| compound | space group | functional | volume [Å³/atom] | experiment |
|---|---|---|---|---|
| Cd₂OS | I4̄2d, No. 122 | r2SCAN | 20 | - |
| Hf2GaN | P63/mmc | r2SCAN | 15 | - |
| Sr3TiTaO7 | Imm2 | r2SCAN+U | 14 | - |
| ZrNCl | R-3m | r2SCAN+rVV10 | 17 | volume = 17.29 Å³/atom (diffraction) |
| AgBiOS | P4/nmm, No. 129 | r2SCAN | 18 | - |
| NSm | Fm3̄m, No. 225 | r2SCAN | 16 | volume = 16.08 Å³/atom (diffraction) |
| As₄IKO₆ | P6/mmm, No. 191 | r2SCAN+rVV10 | 18 | volume = 18.35 Å³/atom (diffraction) |
| KMgCl3 | P4/mbm | r2SCAN | 24 | - |
| MgO₉Zr₄ | C2/m, No. 12 | r2SCAN | 12 | - |
| Ba2HfZrS6 | Fm-3m | r2SCAN+rVV10 | 25 | - |
| magnesite (CMgO₃) | R3̄c, No. 167 | r2SCAN | 9 | volume = 9.30 Å³/atom (diffraction) |
| Mo3P | I-42m | r2SCAN | 14 | volume = 14.46 Å³/atom (173 K, diffraction) |